| formula | symmetry | case | theory | remark | highest-frequency Γ mode without LO–TO splitting [cm⁻¹] | expt. |
|---|---|---|---|---|---|---|
| Cs2NaCdF6 | Fm-3m | - | r2SCAN | without LO-TO splitting | 396 | - |
| YZn | Cmcm | - | HSE06 | without LO-TO splitting | 181 | - |
| orthorhombic Ta4GeSn3 | Cmmm | - | r2SCAN | without LO-TO splitting | 214 | - |
| monoclinic C2Cl4S2 | P21/c | at p = 6 GPa | HSE06+D3(BJ) | without LO-TO splitting | 909 | - |
| TaO | R-3m | at 8 GPa | MACE-MPA-0 (machine-learned potential) | without LO-TO splitting | 374 | - |
| beta-Ga2O3 | C2/m | at 10 GPa | PBEsol | without LO-TO splitting | 777 | Ga2O3 (monoclinic beta, C2/m) at ambient pressure: highest zone-centre phonon = 766.9 cm⁻¹ (single crystal, 293 K, polarized micro-Raman) |
| tetragonal Rh5Cu | P4/mmm | at p = 12 GPa | PET-OMat-S (machine-learned potential) | without LO-TO splitting | 271 | - |
| monoclinic SrMg3SnN4 | Cm | (001)-plane biaxial strain: +0.75% | HSE06 | without LO-TO splitting | 729 | - |